Calculated properties

At the PBEsol level, Ru3Co (space group #71) shows a D(E) averaged from about 0.2 eV below to about 0.2 eV above EF of 1.379 states/eV per atom, a Fermi velocity averaged over the Fermi surface of 2.793 10⁵ m/s, a spin polarization ratio near the Fermi energy of -21.34 % and a maximum spin magnetic moment on a single atom of 0.927 μ_B. At the PBE level, TlBi2 (space group P6/mmm) (remark: doubtful) shows a Fermi velocity averaged over the Fermi surface of 10.08 10⁵ m/s. According to RPBE, Pb7S4Se3 (space group #160) has a configurational energy relative to the ordered R-3m structure containing 29% unlike pairs of -0.001 meV atom⁻¹. According to PBE, GaAlN2 (space group P3m1) (-1.2% biaxial strain in the (0001) plane) has an electron band mass of 0.24 mₑ. At the r²SCAN level, sphalerite-type CdTe ((001) biaxial strain, ε = +1.5%) shows a lowest optical phonon frequency at Γ (imaginary shown as negative) of 133.0 cm^-1. According to PBEsol, Mn2Ni4ZnGe (space group C2/m) (+2.4% uniaxial strain along [001]) has a D(E) averaged from about 0.2 eV below to about 0.2 eV above EF of 0.542 states/eV per atom, a spin polarization ratio near the Fermi energy of -9.75 %, a maximum spin magnetic moment on a single atom of 3.232 μ_B, an E_strain of 2.450 meV atom⁻¹ and a longitudinal stress in uniaxial tension (+) or compression (−) of 2.763 GPa. In experiments on unstrained Mn4N (Pm-3m), the ordered moment is 0.9 μB (for Mn, face-centre Mn site, antiparallel to corner Mn). According to PBEsol, Mn4N (space group #221) ((111) biaxial strain, ε = +1.2%) has a DOS(EF) of 1.076 states/eV per atom, a spin polarization ratio near the Fermi energy of 61.83 %, a maximum spin magnetic moment on a single atom of 3.048 μ_B, an E_strain of 4.404 meV atom⁻¹ and an average in-plane normal stress (+ tensile, − compressive) of 5.543 GPa. At the SevenNet-0 (machine-learned potential) level, Cu2Co3Ni3 (space group P4mm) shows an elastic stiffness coefficient c44 of 77.47 GPa, a ν (Hill average) of 0.351, a polycrystalline longitudinal elastic wave velocity vl of 5.127 km/s, a vt (polycrystal) of 2.457 km/s and a Debye temperature derived from elastic moduli of 368.4 K. According to PBE+D3, In5AlN6 (space group #146) ((0001) biaxial strain, ε = -3.6%) has a calculated minimum vertical band gap of 0.171 eV. When SrTiO3 (Pm-3m) at ambient pressure is measured, the density is 5.13 g/cm³ (specific gravity). When SrTiO3 (perovskite, Pm-3m) at ambient pressure is measured, a = 3.89 Å (cubic or pseudocubic perovskite cell; oxygen content given as 3-x). At the PBEsol level, cubic SrTiO3 (space group Pm-3m) (at 5 GPa) shows an a of 3.863 Å, a ρ_calc of 5.286 g/cm^3, a ⟨dNN⟩ of 2.091 Å, a minimum first-shell coordination distance d_min of Sr of 2.731 Å, a distance from strontium to the furthest atom in its first coordination sphere of 2.731 Å and a volume change of -2.517 %. At the PBE+D3(BJ) level, HfPtSe4 (space group #12) shows a minimum first-shell coordination distance d_min of Se of 2.553 Å and a distance from selenium to the furthest atom in its first coordination sphere of 2.670 Å. According to LDA, Mg2CdZnO4 (space group #156) (P3m1 ordering, 40% unlike pairs) has a calculated band-gap energy of 0.87 eV. Measurements on Ag (Fm-3m) at ambient pressure find a volume of 16.87 Å³/atom (diffraction). At the vdW-DF level, Ag (space group #225) (P = 2.5 GPa) shows an atomic volume of 18.6 A^3/atom. According to HSE06, InGaPAs (space group #160) has a calculated minimum vertical band gap of 0.867 eV. According to MACE-MPA-0 (machine-learned potential), TiHf2C2N (space group P3m1) has a polycrystalline shear modulus in the Voigt-Reuss-Hill approximation of 184.9 GPa, an E_Hill of 450.3 GPa, an elastic stiffness coefficient c11 of 525.7 GPa, an elastic stiffness coefficient c12 of 148.4 GPa, an elastic stiffness coefficient c13 of 135.0 GPa and an elastic stiffness coefficient c33 of 504.8 GPa. According to PET-OMAD-S (machine-learned potential), Al4Te2SeS (space group #8) has a lowest optical phonon frequency at Γ (imaginary shown as negative) of -119.2 cm^-1.